Computed values

monoclinic KAgSb2S4 (C2, no. 5); DFT (PBEsol); volume per atom 26.0 Å³ per atom
trigonal HfSn3S8 (P-3m1, no. 164); r2SCAN+D3(BJ)-ATM; volume per atom 23.2 Å³ per atom
rhombohedral HfSSe (R3m, no. 160); SevenNet-l3i5+D3(BJ) (machine-learned potential); volume per atom 22.8 Å³ per atom
triclinic ordered Mg0.75Zn0.25Cl2 (P1, no. 1); DFT (PBEsol); volume per atom 27.8 Å³ per atom
orthorhombic CoCuSi2 (Pmn21, no. 31); DFT (PBE); volume per atom 12.6 Å³ per atom
rhombohedral CoAgAl4 (R-3m, no. 166); SevenNet-l3i5 (machine-learned potential); volume per atom 17.2 Å³ per atom
BiAsO4 (I41/a); DFT (PBEsol); volume per atom 12.7 Å³ per atom; vs experiment: volume 12.58 Å³/atom (diffraction)
cubic zinc telluride (F-43m, no. 216); PET-OMat-S (machine-learned potential); volume per atom 29.5 Å³ per atom; vs experiment: volume 28.22 Å³/atom (diffraction)
keatite (silicon(IV) oxide); MACE-MPA-0 (machine-learned potential); volume per atom 14.5 Å³ per atom; vs experiment: volume 13.22 Å³/atom (293 K, diffraction)
tetragonal ordered Sr0.5Ca2.5NbO4 (I4/mmm, no. 139); DFT (PBEsol); volume per atom 12.8 Å³ per atom
tetragonal bismuth oxyselenide (I4/mmm, no. 139); DFT (PBEsol); volume per atom 18.2 Å³ per atom; vs experiment: volume 18.49 Å³/atom (diffraction)
Cs2AgBi (Cmcm); PBE+D3(BJ); volume per atom 41.5 Å³ per atom